DFT results

crystal	space group	case	functional	V/N [Å3/atom]	lab value
Ga4LaMg	P6/mmm	-	PBEsol	20	-
Cu2IrMo2Pt3	Pmm2	-	HSE06	14	-
Ge2SeTe	Pmn21	(010) in-plane biaxial strain of +2.4%	rev-vdW-DF2	27	-
Cs3I2ORb	Immm	(001) in-plane biaxial strain of +2%	r²SCAN	47	-
H12MgO9Te	R3	-	HSE06	9	-
ClF3Na2Pd	Amm2	-	r²SCAN	16	-
BaCuGe2Zn	I-4m2	-	BEEF-vdW	22	-
FeMnSi2Y	F222	at 6 GPa	PET-OMat-S (machine-learned potential)	15	-
Pd3V	P63/mmc	-	rVV10	15	Pd3V (I4/mmm): volume 14.34 Å³/atom (diffraction)
Co3GaMn5Nb3	P3m1	-	HSEsol	12	-
MoPd2	Immm	-	EAM (force field)	16	-
AuInSr	Pnma	-	r²SCAN	26	-
Bi2Sc3VZr3	P-62m	-	HSE06	23	-
Ba2CaB2Se6	C2/m	-	r²SCAN	28	-
ilmenite CdO3Sn	R-3	-	SevenNet-0 (machine-learned potential)	14	-
KS	P63/mmc	initial structure: wurtzite	optB88-vdW	40	-